C7H6FN3O4S2 (space group P1, no. 1) was studied in HSE06+D3(BJ), where its calculated smallest direct gap equals 4.706 eV.

SnSe2 (tin(IV) selenide) (space group R-3m, no. 166) was studied in LDA (remark: doubtful: the gap is so narrow that the bands may be crossed or inverted), where its calculated smallest direct gap equals 0.383 eV. Experiment gives SnSe2 (CdI2 type (C6), P-3m1) a smallest direct gap of 1.62 eV (direct transition, optical absorption).

Within HSE06, LiCu2AgZrSe4 (space group P-42m, no. 111) (+4.5% shear strain between [001] and [100]) is found to have a calculated smallest direct gap of 2.669 eV, a total energy per atom referenced to zero strain of 2.352 meV atom⁻¹ and a τ of 0.694 GPa.

Within evGW0@r2SCAN, Cd3HgS4 (space group Pmm2) is found to have a calculated smallest direct gap of 1.615 eV.

Within HSE06+D3, C4H6O2S2 (space group P-1, no. 2) (at 6 GPa) is found to have a calculated smallest direct gap of 3.719 eV.

Within MN12-SX, Rb2TeBr2Cl2I2 (space group C2/m) (-4.5% uniaxial strain along [010], other dimensions held) is found to have a calculated smallest direct gap of 2.622 eV and a directional harmonic mean hole mass ⟨1/m_h*⟩⁻¹ of 1.165 mₑ.

Ba2BiO3F (space group P4/nmm) was studied in AM05, where its calculated smallest direct gap equals 1.203 eV.

In3Al2As4Sb (space group R3m, no. 160) was studied in MN15, where its calculated smallest direct gap equals 1.859 eV.

C6H3Cl3 (space group C2/c, no. 15) was studied in HSE06+D3, where its calculated smallest direct gap equals 4.862 eV.

barium lead bromide (Ba4PbBr10) (space group I4/m, no. 87) was studied in HSE06, where its calculated smallest direct gap equals 4.811 eV.

Within HSE06, body-centered tetragonal niobium dioxide (space group I41/a, no. 88) is found to have a calculated smallest direct gap of 1.597 eV.

Within HSE06, Cd5OSe4 (space group I-4m2, no. 119) is found to have a calculated smallest direct gap of 1.248 eV.

C2H6N10S2 (space group P-1, no. 2) (-1% biaxial strain in the (001) plane) was studied in LDA, where its calculated smallest direct gap equals 2.339 eV.

C10H10Br2O2 (space group Cc, no. 9) (at 2 GPa) was studied in rVV10, where its calculated smallest direct gap equals 1.420 eV.

C10H10Cl2CdN6O2 (space group P-1, no. 2) was studied in DD-r2SCANH, where its calculated smallest direct gap equals 5.510 eV.

Within PBEsol+D3, GaAs5Se6Te3 (space group P3m1) (remark: doubtful: the gap is so narrow that the bands may be crossed or inverted) is found to have a calculated smallest direct gap of 0.522 eV.

Within MN12-SX, strontium bismuth sulfide (SrBi2S6) (space group P-31m, no. 162) is found to have a calculated smallest direct gap of 0.815 eV.

Within HSE06+D3, PdS2Br6 (space group P-1, no. 2) (remark: doubtful: it relaxed to a cell whose proportions differ from the given one's by over 8%) is found to have a calculated smallest direct gap of 2.589 eV, a shear modulus (VRH average) of 4.21 GPa, an E_VRH of 10.94 GPa and a Poisson's ratio from the Hill-averaged bulk and shear moduli of 0.299.

Within LDA, C8H16N2O8S2 (space group P-1) (at 6 GPa) is found to have a calculated smallest direct gap of 2.652 eV.

Within PBEsol, intermetallic LiTiRhSn (space group F-43m, no. 216) is found to have a calculated smallest direct gap of 1.488 eV.

Within HSE06, InAl2GaSb3As (space group Pm, no. 6) is found to have a calculated smallest direct gap of 0.185 eV.

Within r²SCAN, PbHg4SeTe4 (space group Imm2, no. 44) is found to have a calculated smallest direct gap of 0.787 eV.

Sr2SnO4 (strontium orthostannate) (space group P42/ncm, no. 138) (+1.2% biaxial strain in the (001) plane) was studied in HSE06, where its calculated smallest direct gap equals 4.422 eV. As measured, unstrained Sr2SnO4 (Cmce) has an optical gap of 4.6 eV (roughly, at an unstated temperature, by optical absorption).

Within TASK, ZnAl3AsSe4 (space group P1, no. 1) is found to have a calculated smallest direct gap of 3.914 eV.